RuPdP(110) surface [F-43m, no. 216], 9.8 Å thick film | DFT-r2SCAN | average nearest-neighbor distance: 2.368 angstrom | slab thickness between the outermost nuclei: 7.927 angstrom | separation of the closest pair of atoms: 2.309 angstrom
Ag₃Br₂Cl₂(100) surface [P-1, no. 2], 7.8 Å thick film | r²SCAN+SOC | VBM depth below vacuum: 6.58 eV
Ti₂In₃(100) surface [P4/m, no. 83], 10.1 Å thick film | DFT-r2SCAN | calculated E_g: 0.00 eV
Ni₇Al [Fm-3m, no. 225], substitutional Cd on the Al site, sublattice concentration 1/4 | WC | density of states within about 0.4 eV of the Fermi energy: 1.311 states/eV per atom | spin polarisation in the vicinity of the Fermi level: -38.95 % | net spin magnetization integrated over the cell: 11.04 Bohr magnetons | maximum local spin moment: 0.482 Bohr magnetons
Nb8Ge [Fmmm], (110) surface, 8.3 Å film | r²SCAN+rVV10 | E_vac − E_F: 3.91 eV
YScTi₂O₇ [C2, no. 5], substitutional N on the O site (site 3 of 4), 14.3% N-doped | revPBE0 | calculated HOMO-LUMO energy gap ΔE_HL: 2.835 eV | net spin magnetization integrated over the cell: 1 Bohr magnetons | maximum local spin moment: 0.569 Bohr magnetons
RuCo2Ni [P-6m2], (11-20) surface, 5.1 Å film | SevenNet-l3i5 (machine-learned potential) | γ_surf: 2.50 J/m²
GeAl₂O₄ [Ama2, no. 40], neutral missing Ge atom, 42-atom supercell | SOGGA | net spin magnetization integrated over the cell: 0.000 Bohr magnetons
YPd₂Si(11-20) surface [P6₃/mmc, no. 194], 10.6 Å thick film | SOGGA | E_vac − E_F: 4.00 eV
IrSb2 [P21/c] | DFT-r2SCAN | calculated lowest direct bandgap: 0.876 eV
CoNi₂Au₃Sn₆(100) surface [C2/m, no. 12], 12.7 Å thick film | HSE03 | density of states within about 0.2 eV of the Fermi energy: 0.469 states/eV per atom
Au₂In₂Bi [Cmc2₁, no. 36] | r²SCAN+SOC (remark: doubtful: it includes the strain energy of another functional's geometry) | formation enthalpy: -0.13 eV atom⁻¹
Rh₂Ga₅(001) surface [C2/c, no. 15], 3.6 Å thick film | DFT-PBEsol | density of states within about 0.2 eV of the Fermi energy: 0.767 states/eV per atom
GaS [R-3m], Ir substituting for Ga, 1 in 14 | B3PW91 | calculated largest eigenvalue gap in the neighborhood of the Fermi level: 1.814 eV | calculated HOMO-LUMO energy gap ΔE_HL: 1.814 eV | net spin magnetization integrated over the cell: 2 Bohr magnetons | maximum local spin moment: 1.095 Bohr magnetons; vs experiment: GaS (3-layer polytype, R-3m): band gap 2.55 eV (film, room-temperature photoluminescence)
Pt₂Cu₃Al₄ [P2/m, no. 10], neutral missing Cu atom (next to 5 Al, 2 Cu and 3 Pt), 36-site supercell, all Δμ = 0 relative to the elemental phases | SG4 (remark: doubtful: it includes the strain energy of another functional's geometry) | ΔE_f: 0.51 eV
Pb₃Sn₂SeTe₄(100) surface [Imm2, no. 44], 4.5 Å thick film | DFT-HSE06 | VBM depth below vacuum: 4.80 eV
ordered CuIn₀.₅Al₀.₅Te₂(100) surface [I-4, no. 82], 15.2 Å thick film | DFT-r2SCAN | γ_surf: 0.62 J/m²
HfPd₈Al₂ [Immm, no. 71] | DFT-r2SCAN | lattice parameter a: 4.024 angstrom | lattice parameter b: 6.876 angstrom | lattice parameter c: 12.25 angstrom
Ta₈W [I4/mmm, no. 139] | DFT-r2SCAN | average volume per atom: 17.8 Å³/atom
PtTeS₄ [P-1, no. 2] | rVV10 | bulk modulus: 39 GPa
HfCo₄As₂(100) surface [P4₂/mnm, no. 136], 10.4 Å thick film | PBEsol+DMFT | largest screened d-shell local moment in the paramagnetic phase: 1.256 Bohr magnetons | instantaneous d-shell moment (maximum over sites): 1.741 Bohr magnetons | ratio of the quasiparticle effective mass to the band mass: 2.210
Au4AgCu2Sn5 [P3m1], neutral Au vacancy (site 4 of 4), 36-atom cell, from the pure elements | optPBE-vdW (remark: doubtful: it includes the strain energy of another functional's geometry) | ΔE_f: 0.36 eV
ordered TlBr₀.₈I₀.₂(100) surface [C2/m, no. 12], 20.3 Å thick film | DFT-r2SCAN | γ_surf: 0.19 J/m²
Y2Co3Ge [R-3m], neutral Co-on-Y antisite, 24-atom cell | DFT-r2SCAN | spin polarisation in the vicinity of the Fermi level: -25.40 % | net spin magnetization integrated over the cell: 12.26 Bohr magnetons | maximum local spin moment: 1.760 Bohr magnetons
ordered Sc₀.₂₅Ga₀.₂₅Al₀.₅N [Cmmm, no. 65], substitutional Si on the Ga site, sublattice concentration 1/4 | PET-OMat-S (machine-learned potential) | ΔE_sub: -0.92 eV
rhombohedral Sb [R-3m, no. 166], substitutional Co impurity, sublattice concentration 1/32 | DFT-PBEsol (remark: doubtful) | ΔE_sub: 1.23 eV
Fe₅Si₃ [P6₃/mcm, no. 193], substitutional Ir on the Fe site (8-fold site), sublattice concentration 1/20 | DFT-PBEsol | ΔE_sub: 0.73 eV
HgCr₂O₄ [I4₁/amd, no. 141] | BEEF-vdW | maximum local spin moment: 2.776 Bohr magnetons; vs experiment: HgCr2O4 (Fd-3m): ordered moment 1.74 μB (for Cr, assuming a single magnetic phase, at a low temperature, by neutron diffraction, on a polycrystal)
Zr₃SSe₃Te₂ [P3m1, no. 156], substitutional As on the Te site (site 1 of 2), sublattice concentration 1/8 | r²SCAN+D3(BJ) | density of states within about 0.4 eV of the Fermi energy: 0.188 states/eV per atom
ZrNbSe₂Te₂ [P2/m, no. 10], substitutional Bi on the Te site, sublattice concentration 1/8 | DFT (LDA) | density of states within about 0.4 eV of the Fermi energy: 0.579 states/eV per atom
Zr₅TaCoGa₂ [Ama2, no. 40], well-separated dopants | rev-vdW-DF2 | density of states within about 0.4 eV of the Fermi energy: 1.042 states/eV per atom
Hf2ZrS4Te2 [P3m1] | optB88-vdW | density of states within about 0.4 eV of the Fermi energy: 0.226 states/eV per atom